HSE06@PBE predicts that the A-type yttria (0001) surface (17.7 Å film) has a CBM depth below vacuum of 1.7 eV. Measurements on Y2O3 (Ia-3) find an electron affinity of 1.84 eV.
PBEsol gives a (0001) slab of SiO2 (silica) (about 9 Å thick, with Se for the outermost O) an average nearest-neighbour interatomic distance of 1.681 Å, a thickness excluding van der Waals radii of 10.02 Å and a separation between a replacement atom and the closest atom in the rest of the thin film of 2.074 Å.
revPBE predicts that NiAs-type CrSb (P63/mmc) has a DOS near EF (about ±0.4 eV) of 0.519 states/eV per atom, a degree of spin polarisation around EF of 41.34 % and a maximum atom-resolved spin moment of 3.185 μB. Measurements on it find an ordered moment of 2.5 μB (for Cr, 5 K, neutron powder diffraction).
PBEsol predicts that the point defect N_i^0 in tetragonal tungsten disilicide (27-atom cell, Si-rich) has a ΔEf of 2.7 eV.
PBE predicts that the point defect In_Ga^0 (site 2 of 4) in InGa4As5 (Cm, #8) (30-atom cell) has a mean radial shift ⟨Δr⟩ of the defect's first neighbours (negative if inward) of 0.121 Å and a maximum host-atom displacement of 0.129 Å.
PBEsol predicts that the point defect V_Ag^0 (site 7 of 10) in Ag10Cu2Sn3Sb (Pm, #6) (32-atom cell) has a DOS near EF (about ±0.4 eV) of 0.287 states/eV per atom.
PET-MAD-S 1.6 (machine-learned potential) gives Ta3Nb2C5 (R-3m) an E_form of -0.7 eV per atom.
HSE06 predicts that the point defect V_Se^0 in a sheet of HfSe2 (hafnium diselenide) (under +1% of biaxial strain in its plane, 36-atom cell) has a CBM depth below vacuum of 4.6 eV.
HSE06@PBE gives the Si3GeSn2 (100) surface (Imm2, #44) (8.2 Å film, hydrogen-capped) a theoretical electronic band gap of 1.5 eV.
WC gives the (100) facet of ZrO2 (zirconium dioxide) (P42/nmc, #137) (5.4 Å film) a CBM depth below vacuum of 2.2 eV. In experiments on ZrO2 (phase not stated), the electron affinity is 2.5 eV.
PBEsol gives MgZn2-type BaMg2 a DOS near EF (about ±0.4 eV) of 0.844 states/eV per atom.
PBE predicts that Al2CTe (R3m, #160) has a C44 of 22.72 GPa.
GLLB-SC predicts that an isolated sheet of Hf2SSe3 (Pm, #6) (1 layer) has a hole effective mass (harmonic mean over directions) of 0.230 m₀.
HSE06@PBE predicts that a sheet of ZrSSe (P3m1) (1 layer) has a theoretical smallest valence-to-conduction band gap at the same k-point of 2.373 eV.
revTPSS gives Ti substituting for Sc (site 3 of 4) in YSc4InN6 (Cm) (1 in 8) (remark: doubtful: it includes the strain energy of another functional's geometry) a ΔE_sub of 0.8 eV.
PBEsol predicts that the FeNiB2 (010) surface (P21/m, #11) (7.5 Å film) (remark: doubtful) has a CBM depth below vacuum of 5.3 eV.